PET-MAD-S 1.6 (machine-learned potential) predicts that GaAlBN3 (P3m1) (at 7.5 GPa) has a volume per atom of 9 Å3/atom. PBE0@PBE gives β-gallium nitride (uniaxial [001] strain of +0.75%) a calculated band-gap energy of 3.4 eV. In experiments on unstrained GaN (zincblende, F-43m), the band gap is 3.3 eV (0 K). PBEsol gives Cd1 Pb1 S2 (P3m1, no. 156) (4 GPa) a hole effective mass m$_{h}$* harmonically averaged over directions of 0.582 m_0. revTPSS predicts that C1 Fe1 O2 Sr1 (P4/mmm, no. 123) (uniaxial ε_[001] = -4.5%, ε$_{⊥}$ = 0) has a net magnetization of 0.3 μB per atom. LDA predicts that Fe1 La2 O6 Ti1 (P4/mmm, no. 123) has a formation enthalpy of -3.3 eV/atom. PBEsol gives Na1 Sn3 (Pm-3m, no. 221) (remark: without LO-TO splitting) a top zone-centre optical mode of 173 cm^-1. PBE gives ordered Ti$_{0.5}$Zr$_{0.5}$N (P-6m2, no. 187) (remark: doubtful) an avg. Fermi velocity v$_{F}$ of 4.095 10⁵ m/s. revPBE gives Cu2AlGaO4 (P312) (remark: doubtful: it includes the strain energy of another functional's geometry) a total energy with respect to the P-3m1-ordered phase of -5.464 meV per atom. PBEsol predicts that Cs1 O8 P2 Sb1 (P-3, no. 147) (uniaxial [0001] strain of -1.6%) has a static dielectric constant ε$_{0}$ of 7. PET-OMat-S+D3(BJ) (machine-learned potential) predicts that ordered Hg$_{0.5}$Zn$_{0.5}$Te (P3m1, no. 156) has a formation enthalpy of -0.2 eV/atom. MACE-MPA-0+D3(BJ) (machine-learned potential) gives Mg1 O6 Zn5 (Cm, no. 8) (remark: without LO-TO splitting) a top zone-centre optical mode of 566 cm^-1. MACE-MPA-0 (machine-learned potential) gives chalcopyrite cadmium germanium arsenide (I-42d, no. 122) a frequency of the lowest Γ-point optical mode (negative values denote imaginary frequencies) of 38.37 cm^-1. PBE gives Bi1 Na2 Nb1 O6 (R3, no. 146) a formation enthalpy of -1.7 eV/atom. PBEsol predicts that C2 Si1 Ti1 (R3m, no. 160) has a single-crystal elastic constant C33 of 372.2 GPa, a single-crystal elastic constant C44 of 23.70 GPa and a Poisson's ratio ν$_{H}$ in the Hill approximation of 0.348. r²SCAN+D3(BJ)-ATM predicts that LiHgB2C2 (P-3m1) (at 2 GPa) has a volume per atom of 10 Å3/atom. PBE gives Si2N2O (Cmc21) (-2% uniaxial strain along [100]) a unit cell dimension a of 8.787 angstrom, a b of 5.581 angstrom, a lattice parameter c of 4.908 angstrom, a crystal density of 2.765 g/cm3, a mean distance to the closest neighbouring atom of 1.671 angstrom and a min. O–1NN distance of 1.631 angstrom. Measurements on Si2N2O (Cmc21) find a = 8.843, b = 5.473, c = 4.835 Å (diffraction, on the paper's own axes). Measurements on unstrained Si2N2O (orthorhombic, Cmc21) find a density of 2.81 g/cm³ (theoretical (full) density). PBEsol gives cubic strontium stannate (remark: without LO-TO splitting) a top zone-centre optical mode of 691 cm^-1. HSE06@PBE gives Ba1 Cl1 F1 (P4/nmm, no. 129) ((100) biaxial strain, ε = -1%) a calculated smallest direct gap of 6.814 eV. revPBE predicts that rhombohedral antimony (R-3m, no. 166) (remark: doubtful) has a density of states within about 0.4 eV of the Fermi energy of 0.180 states/eV per atom. PET-OMat-S+D3(BJ) (machine-learned potential) predicts that K1 La1 O6 Ti2 (P4/mmm, no. 123) ((001) biaxial strain, ε = +1.2%) has a strain energy per atom of 3.476 meV per atom and a mean in-plane normal stress in the tension-positive convention of 3.779 GPa. HSE06@PBE gives Li2 Nb1 O6 Ta1 (C2, no. 5) (under biaxial strain of +1.5% in the (001) plane, other dimensions fixed) a calculated band-gap energy of 5.7 eV. PET-OMat-S (machine-learned potential) predicts that Hg1 S1 Se1 Te2 Zn3 (Cm, no. 8) has a frequency of the lowest Γ-point optical mode (negative values denote imaginary frequencies) of 22.68 cm^-1. RPBE predicts that C3 Si3 Ta5 Ti1 (Cm, no. 8) (under biaxial strain of -2.25% in the (001) plane, other dimensions fixed) has a density of states within about 0.4 eV of the Fermi energy of 0.399 states/eV per atom. HSE06@PBE gives Cd4 S1 Se1 Te2 (Pm, no. 6) a calculated band-gap energy of 0.9 eV. HSE06@PBE gives Ba1 Hf2 O6 Pb1 (P4/mmm, no. 123) ((001) biaxial strain, ε = -1.6%) a calculated smallest direct gap of 4.801 eV. PBE predicts that Ge1 O6 Si2 (C222, no. 21) ((001) biaxial strain, ε = -1.5%) has a calculated smallest direct gap of 4.943 eV. PBE predicts that Au4 Ge1 P4 Pb1 (Amm2, no. 38) ((010) biaxial strain, ε = +2.25%) has a density of states within about 0.2 eV of the Fermi energy of 0.367 states/eV per atom, a strain energy per atom of 14.44 meV per atom and a mean in-plane normal stress in the tension-positive convention of 4.684 GPa. LDA predicts that TlGaS$_{2}$ (thallium gallium disulfide) (I4/mcm, no. 140) has a formation enthalpy of -0.7 eV/atom. MACE-MPA-0 (machine-learned potential) gives O5 V1 W1 (Amm2, no. 38) a frequency of the lowest Γ-point optical mode (negative values denote imaginary frequencies) of -452.1 cm^-1. r2SCAN predicts that Ge2 Hf1 O8 Zr1 (I-4, no. 82) ((001) biaxial strain, ε = -3%) has a hole effective mass m$_{h}$* harmonically averaged over directions of 1.486 m_0, a strain energy per atom of 31.25 meV per atom and a mean in-plane normal stress in the tension-positive convention of -16.11 GPa. r2SCAN gives Ba3 P1 (P6$_{3}$/mcm, no. 193) a density of states within about 0.2 eV of the Fermi energy of 0.923 states/eV per atom. PBEsol gives CsRbGe2Br6 (Pm) (remark: without LO-TO splitting) a top zone-centre optical mode of 220 cm^-1.